Simulation summary

| Formula | Space group | Case | Theory | Volume per atom [A^3/atom] | measured |
|---|---|---|---|---|---|
| CdHgSTe | P3m1 | +0.5% (11-20) biaxial strain | DFT (PBEsol) | 29.7 | - |
| BaCdNH | P6<sub>3</sub>mc | - | DFT (PBEsol) | 18.3 | - |
| RuO2 | C2/m | -0.5% biaxial strain in the (001) plane | DFT (PBEsol) | 11.0 | unstrained RuO2 (P42/mnm): volume = 10.46 Å³/atom (diffraction) |
| InBi<sub>2</sub> | P6/mmm | - | r2SCAN+D3(BJ) | 30.6 | - |
| Nb<sub>3</sub>Cr<sub>2</sub> | P4/mmm | - | PET-OMat-S (machine-learned potential) | 15.6 | - |
| VWMn<sub>4</sub> | P-3m1 | - | MACE-MPA-0 (machine-learned potential) | 12.2 | - |
| Cr<sub>2</sub>MoVN<sub>4</sub> | P-6m2 | -2.25% (0001) biaxial strain | MACE-MPA-0 (machine-learned potential) | 8.7 | - |
| Mo<sub>2</sub>In<sub>2</sub>C | P6<sub>3</sub>/mmc | - | PET-OMAD-S (machine-learned potential) | 16.3 | - |